Simulation summary

At the PBE+D3(BJ) level, Zr2TiSSe5 (Cm) (+2% uniaxial strain along [010]) shows an atomic volume of 23.0 Å3/atom.

At the LDA level, AuSbO2 (R-3m) (remark: doubtful) shows a DOS within ~0.2 eV of EF of 0.078 states/eV per atom.

At the PBE level, ordered Sn₀.₂₅Ge₀.₂₅Si₀.₅O₂ (#10) (-1.2% biaxial strain in the (001) plane) shows a calculated Eg^dir of 2.331 eV.

At the PBE level, KGdCr2O6 (P4/mmm) (-4.5% biaxial strain in the (001) plane) shows a length of lattice vector a of 3.692 Å, a cell length c of 7.822 Å, a mass density of 6.174 g/cc, a ⟨dNN⟩ of 2.027 Å, a shortest Cr–X distance (X in the first shell) of 1.865 Å and a longest Cr bond length in the first coordination shell of 2.038 Å.

At the PBE level, CdHgZnS₃ (#156) (-2% biaxial strain in the (0001) plane) shows a calculated Eg^dir of 0.429 eV.

At the rigid-ion Morse (force field) level, TiSiO₄ (#65) (+1.5% biaxial strain in the (001) plane) shows an atomic volume of 9.5 Å3/atom.

According to LDA+SOC, D022 HfAl₃ (remark: doubtful: it includes the strain energy of another functional's geometry) has a formation energy per atom of -0.40 eV atom⁻¹.

According to SevenNet-l3i5+D3(BJ) (machine-learned potential), wurtzite CdS (#186) (-1% biaxial strain in the (10-10) plane) has an energy difference ΔE with respect to the unstrained lattice of 1.013 meV per atom and an average in-plane stress (tensile positive) of -0.642 GPa.

According to PBEsol, Fe₅Pt₃Ni₄ (#6) (+2.4% biaxial strain in the (001) plane, other dimensions held) has a ⟨dNN⟩ of 2.560 Å, a shortest Fe–X distance (X in the first shell) of 2.508 Å and a longest Fe bond length in the first coordination shell of 2.746 Å.

At the PBE+U level, ilmenite-type MnGeO₃ shows an atomic volume of 11.0 Å3/atom. When MnGeO3 (Pbca) is measured, the volume is 12.07 Å³/atom (diffraction).

At the PBE+D3(BJ) level, WMoSe2Te2 (P3m1) (+0.75% biaxial strain in the (0001) plane) shows a direction-averaged hole mass mh (harmonic mean) of 0.974 m₀, an energy difference ΔE with respect to the unstrained lattice of 1.358 meV per atom and an average in-plane stress (tensile positive) of 1.387 GPa.

At the PBE+D3(BJ) level, Na₄SrSe₂F₂ (#123) (remark: doubtful) shows a direction-averaged hole mass mh (harmonic mean) of 1.370 m₀.

At the PBE+D3(BJ) level, CuAlH₄ (#65) shows a formation energy per atom of 0.12 eV atom⁻¹.

At the PBEsol level, Hg₂CdTe₃ (#156) shows a mass density of 7.194 g/cc, a ⟨dNN⟩ of 2.817 Å, a length of lattice vector a of 4.606 Å, a cell length c of 11.26 Å and an average distance from the Cd site to its 4 nearest neighbors of 2.815 Å.

At the PBE level, Fe₃Pt₃PdNi₅ (#6) (+1.5% uniaxial strain along [100]) shows a magnetization M of 1.18 μB/atom.

At the rev-vdW-DF2 level, SnZnO₂ (#12) shows an atomic volume of 15.4 Å3/atom.